Calculated properties

formula  symmetry  experimental value  functional  atomic volume [Å3/atom]
Rb5Co2F12  P4/m, tetragonal  -  r2SCAN+U  17.3
NaCaMoN3  Cc, monoclinic  -  DFT (PBE)  16.3
NiScO3  R3  -  r2SCAN meta-GGA  10.2
BaLa2O4  P21/m, monoclinic  -  r2SCAN meta-GGA  21.2
KCuHfS3  Cmcm, orthorhombic  -  DFT (PBE)  21.9
MnPd(CN)2  R-3m, rhombohedral  -  r2SCAN meta-GGA  12.5
Li5Nd4LuSe2S8  P1, triclinic  -  r2SCAN meta-GGA  24.3
CaTl3  Pm-3m, cubic  volume = 27.54 Å³/atom (diffraction)  r2SCAN meta-GGA  28.1